DFT-r2SCAN gives rhombohedral ScTi2Zn9 (space group No. 166) a magnetic moment per atom of 0.2 μB/atom.
r2SCAN+rVV10 gives rhombohedral Tl3Ce3US8 (space group No. 166) a magnetic moment per atom of 0.3 μB/atom.
DFT-r2SCAN gives FeCuSb (space group P4/nmm) a magnetic moment per atom of 0.9 μB/atom. Measurements on FeCuSb (P4/nmm) find a saturation moment per atom of 0.5667 μB (polycrystal, 2 K, SQUID magnetometry).
r2SCAN+rVV10 gives monoclinic K3Bi2NpTe6 (space group No. 12) a magnetic moment per atom of 0.0 μB/atom.
r2SCAN+U predicts that Fr4NpF10 (space group I4/m) has a magnetic moment per atom of 0.1 μB/atom.
r2SCAN+U predicts that tetragonal Cs2FeF5 (space group No. 123) has a magnetic moment per atom of 0.0 μB/atom.
r2SCAN+U gives monoclinic Ba3Zr2VO9 (space group No. 12) a magnetic moment per atom of 0.0 μB/atom.
DFT-r2SCAN predicts that orthorhombic Pu2O(PO4)2 (space group No. 64) has a magnetic moment per atom of 0.6 μB/atom.
DFT-r2SCAN predicts that Y2CrGaC (space group P4/mmm) has a magnetic moment per atom of 0.0 μB/atom.
r2SCAN+U gives orthorhombic U2Ta6O19 (space group No. 63) a magnetic moment per atom of 0.1 μB/atom.
r2SCAN+U+rVV10 predicts that CsAgVBr6 (space group C2) has a magnetic moment per atom of 0.0 μB/atom.
r2SCAN+rVV10 gives monoclinic C8H12CuN6O6S2 (space group No. 14) a magnetic moment per atom of 0.0 μB/atom.
r2SCAN+U gives monoclinic NiGa2VO6 (space group No. 15) a magnetic moment per atom of 0.0 μB/atom.
DFT-r2SCAN gives Ag5Cu2F12 (space group C2/m) a magnetic moment per atom of 0.2 μB/atom.
DFT-r2SCAN predicts that Ba3SrIrO6 (space group R-3c) has a magnetic moment per atom of 0.1 μB/atom.
DFT-r2SCAN predicts that tetragonal RhPd4Pt5 (space group No. 123) has a magnetic moment per atom of 0.4 μB/atom.
DFT-r2SCAN gives orthorhombic HfFe2Al10 (space group No. 63) a magnetic moment per atom of 0.0 μB/atom.
DFT-r2SCAN predicts that cubic La5Ir3Al2 (space group No. 199) has a magnetic moment per atom of 0.1 μB/atom.
r2SCAN+rVV10 predicts that monoclinic RbNa2CeBr8 (space group No. 10) has a magnetic moment per atom of 0.0 μB/atom.
DFT-r2SCAN gives tetragonal Ca2NiPt4Si3 (space group No. 115) a magnetic moment per atom of 0.0 μB/atom.
DFT-r2SCAN predicts that ScPaMoO6 (space group P-31c) has a magnetic moment per atom of 0.2 μB/atom.
DFT-r2SCAN predicts that monoclinic Li2Sc2USe6 (space group No. 12) has a magnetic moment per atom of 0.0 μB/atom.
DFT-r2SCAN predicts that monoclinic Y2Mn2B2C (space group No. 12) has a magnetic moment per atom of 0.5 μB/atom.
r2SCAN+rVV10 gives tetragonal Rb2TcBr2Cl4 (space group No. 139) a magnetic moment per atom of 0.0 μB/atom.
DFT-r2SCAN gives tetragonal La5Ni2Sb (space group No. 140) a magnetic moment per atom of 0.1 μB/atom.
r2SCAN+U+rVV10 gives monoclinic Cu2FeBr6 (space group No. 15) a magnetic moment per atom of 0.1 μB/atom.
r2SCAN+rVV10 gives Rb2USb2S6 (space group C2/m) a magnetic moment per atom of 0.0 μB/atom.
DFT-r2SCAN gives tetragonal CoRh9Ir2 (space group No. 123) a magnetic moment per atom of 0.0 μB/atom.
DFT-r2SCAN predicts that orthorhombic Mg14MnBi (space group No. 38) has a magnetic moment per atom of 0.0 μB/atom.
r2SCAN+U+rVV10 gives tetragonal Cs3WCl7 (space group No. 127) a magnetic moment per atom of 0.0 μB/atom.
r2SCAN+rVV10 gives V(SO4)2Cl (space group C2/m) a magnetic moment per atom of 0.2 μB/atom.
r2SCAN+U gives monoclinic CaFeP4O12 (space group No. 15) a magnetic moment per atom of 0.0 μB/atom.